LAK gives monoclinic Sn<sub>2</sub>Si<sub>4</sub>C<sub>5</sub>Ge [Cm] (remark: doubtful: it includes the strain energy of another functional's geometry) a formation energy of 0.46 eV/atom.
PET-OMAD-S (machine-learned potential) gives a 2D sheet of BiSbSe<sub>3</sub> a formation energy of -0.31 eV/atom.
DFT-PBE gives monoclinic ordered NiGe<sub>0.5</sub>Si<sub>0.5</sub> [P2<sub>1</sub>/m] a formation energy of -0.40 eV/atom.
PBE+D3(BJ) predicts that monoclinic TiSnPtSe<sub>6</sub> [Cm] has a formation energy of -0.59 eV/atom.
vdW-DF-C09 gives Pd3Ir2PtGe3 [Pm] a formation energy of -0.30 eV/atom.
WC predicts that WVO4 [Cmmm] (remark: doubtful: it includes the strain energy of another functional's geometry) has a formation energy of -2.28 eV/atom.
DFT-PBE gives hexagonal InScO<sub>3</sub> [P6<sub>3</sub>/mmc] a formation energy of -2.50 eV/atom.
DFT-r2SCAN gives orthorhombic WTiO<sub>4</sub> [Pmn2<sub>1</sub>] a formation energy of -2.66 eV/atom.
PBE+D3(BJ) gives tolbachite (CuCl2) [C2/m] a formation energy of -0.56 eV/atom. Experimentally, it has a formation enthalpy of -220.1 kJ/mol (298 K).
DFT-PBEsol predicts that MoP [P-6m2] (remark: doubtful: it includes the strain energy of another functional's geometry) has a formation energy of -0.76 eV/atom.
DFT (LDA) predicts that monoclinic ThTe<sub>2</sub>I<sub>2</sub> [C2/m] (remark: doubtful: it includes the strain energy of another functional's geometry) has a formation energy of -1.16 eV/atom.
DFT-PBEsol predicts that trigonal ordered PtNiGe<sub>0.5</sub>Si<sub>0.5</sub> [P3m1] has a formation energy of -0.45 eV/atom.
DFT-PBEsol predicts that orthorhombic Mg<sub>2</sub>SiO<sub>4</sub> [Pbam] has a formation energy of -2.81 eV/atom. When Mg2SiO4 (Pnma) is measured, the formation enthalpy is -2177 kJ/mol, or -3.223 eV/atom (298 K, Kubaschewski's thermochemical tables).
PET-OMat-S (machine-learned potential) predicts that orthorhombic ordered Ga<sub>0.25</sub>Al<sub>0.75</sub>As [Amm2] has a formation energy of -0.44 eV/atom.
DFT-PBEsol predicts that chalcopyrite AgGaS<sub>2</sub> has a formation energy of -0.53 eV/atom. When AgGaS2 (I-42d) is measured, the formation enthalpy is -302.8 kJ/mol (298 K, EMF).
DFT-r2SCAN gives ZnCd3O4 [P-43m] a formation energy of -1.28 eV/atom.